{"compound": "ZB GaAs", "method": "GFN1-xTB (tight binding)", "cell volume per atom [Å3/atom]": 24.1, "lab value": "volume = 22.59 Å³/atom (diffraction)"}